Simulation summary

We ran r²SCAN+D3(BJ)-ATM on Va_O^{0} in CsIO6Ti (#149) (27-atom cell, μi = μi(pure element)) and found that its defect formation energy is 1.7 eV.
We ran PBEsol+SOC on BMnSi(010) (#11) (4.3 Å thick film) and found that its net moment is 0.4 μB per atom.
We ran optB88-vdW on In2Pd6Sc3Y (#71) (remark: doubtful: it includes the strain energy of another functional's geometry) and found that its energy of formation is -0.9 eV per atom.
When a neutral O interstitial in Ba2LaTaO6 (R-3) (30-atom cell, from the pure elements) is calculated with r2SCAN meta-GGA, the defect formation energy is 0.7 eV.
When AuSiY (#62) is calculated with SevenNet-0 (machine-learned potential), the volume is 20 Å³ per atom. In experiments on AuSiY (P63mc), the volume is 20.03 Å³/atom (diffraction).
When Cu3PdSn4Sr2 (#115) is calculated with OFR2, the density of states within about 0.4 eV of the Fermi level is 0.438 states/eV per atom.
When Te_Se in S4Sc5Se (#166) (1 out of 4) is calculated with BEEF-vdW, the density of states within about 0.4 eV of the Fermi level is 0.573 states/eV per atom.
When As substituting for S in In2S3 (R-3c) (1 in 18) is calculated with r2SCAN meta-GGA, the net spin moment of the cell is 1 μB and the largest spin moment on one atom is 0.429 μB.
When a 2D form of InS is calculated with HSE06 hybrid DFT, the ionization potential is 6.8 eV.
When CoNb2Si2 (#12) is calculated with r2SCAN meta-GGA, the shortest distance between two atoms is 2.194 Å.
When Cu2SeSiTe2 (#36) is calculated with DFT (PBEsol), the volume is 24 Å³ per atom.
We ran SCAN+rVV10 on O2Pb(010) (#58) (12.5 Å thick film) and found that its electron affinity is 7.6 eV.